Calculations on Cs2SeI4 in I4/mmm (+1.5% biaxial strain in the (001) plane) with PET-OMAD-S+D3(BJ) (machine-learned potential) yield an average volume per atom of 45.1 Å3/atom.
With DFT-PBEsol, we obtain for La3Si2N3O4 in I-4m2 a K0 of 196 GPa.
With DFT (LDA), we obtain for ScRhSe in F4̄3m an average volume per atom of 17.7 Å3/atom.
With DFT (LDA), we obtain for Fe3PbGe2 in P-6m2 an average DOS within approximately ±0.2 eV of the Fermi level of 1.026 states/eV per atom, an electron spin polarization in an energy window around EF of -11.71 % and a max. atomic spin moment ms of 1.972 μB.
With SevenNet-0 (machine-learned potential), we obtain for Gd₃AlC in Pm3̄m (-3.6% equibiaxial strain in (001)) an E(ε) − E(0) of 35.01 meV/atom and an avg. in-plane stress (+ = tension) of -7.109 GPa.
Calculations on MgCdZn₃S₅ in R3m with MACE-MPA-0+D3(BJ) (machine-learned potential) yield a K0 of 69 GPa.
With DFT-PBEsol, we obtain for Ca3Mg in P-6m2 a formation energy per atom of 0.04 eV/atom.
Calculations on Zr₂VCN in C2 with DFT-PBEsol (remark: without LO-TO splitting) yield a highest phonon wavenumber at q = 0 (without LO–TO splitting) of 644 cm^-1.
Calculations on MoNiAl₂ in P4/mmm with DFT (LDA) yield an average DOS within approximately ±0.2 eV of the Fermi level of 0.633 states/eV per atom and an avg. Fermi velocity vF of 2.524 10⁵ m/s.
With r2SCAN+D3(BJ), we obtain for LiAgCl₂ in I4̄2d (remark: without LO-TO splitting) a highest phonon wavenumber at q = 0 (without LO–TO splitting) of 373 cm^-1.
With DFT-r2SCAN, we obtain for Cs₄RbCuO₂Te in P4/mmm a lowest zone-centre optic mode frequency (negative when imaginary) of 28.96 cm^-1.
Calculations on MgRhCuIn in Pmmm with DFT-r2SCAN yield a formation energy per atom of -0.33 eV/atom.
Calculations on HfNiCuIn in F-43m with optB86b-vdW yield an average volume per atom of 15.6 Å3/atom.
With LDA+U, we obtain for CuMg₂As₂O₈ in P1̄ a total magnetic moment per atom of 0.08 μB/atom.
Calculations on ordered Mg₀.₅Cd₀.₅Te in P4̄m2 (+1.5% equibiaxial strain in (001)) with DFT-r2SCAN yield a lowest zone-centre optic mode frequency (negative when imaginary) of 48.49 cm^-1, a Tr(κL)/3 at room temperature of 6.626 W m⁻¹ K⁻¹, a lattice thermal conductivity κ⊥ (normal to c) at room temperature of 6.975 W m⁻¹ K⁻¹, a κL along the c axis at room temperature of 5.927 W m⁻¹ K⁻¹ and an isotropic average of the lattice thermal conductivity tensor at room temperature in the absence of isotopic disorder of 6.811 W m⁻¹ K⁻¹.
Calculations on Hf₃ZrGe₄Sb₄ in I4mm with DFT-PBEsol yield a formation energy per atom of -0.59 eV/atom.
Calculations on YGaCO in R3̄m (uniaxially strained by -4.5% along [11̄00]) with DD-r2SCANH yield a theoretical bandgap energy of 1.42 eV.
With OFR2, we obtain for CuHf2Bi3 in P-4m2 a formation energy per atom of -0.10 eV/atom.
With r2SCAN+D3(BJ)-ATM, we obtain for AuCu in Pm3̄m an average volume per atom of 14.4 Å3/atom. In the lab, AuCu (P4/mmm) shows a volume of 14.39 Å³/atom (diffraction).
Calculations on ordered PbSe₀.₇₅Te₀.₂₅ in Imm2 with DFT-PBEsol yield a formation energy per atom of -0.36 eV/atom.
Calculations on zinc-blende GaSb in F-43m (+0.8% biaxial strain in the (111) plane) with optB86b-vdW yield an E(ε) − E(0) of 1.058 meV/atom and an avg. in-plane stress (+ = tension) of 0.818 GPa.
Calculations on SrThBr6 in R-3 (-1% biaxial strain in the (0001) plane) with DFT-HSE06 yield a theoretical bandgap energy of 5.45 eV.
With DFT-HSE06, we obtain for AlB2-type HfB2 in P6/mmm (+2.25% biaxial strain in the (10-10) plane, other dimensions held) (remark: without LO-TO splitting) a highest phonon wavenumber at q = 0 (without LO–TO splitting) of 817 cm^-1.
With DFT-HSE06, we obtain for CsSnP in R3m an average volume per atom of 33.5 Å3/atom.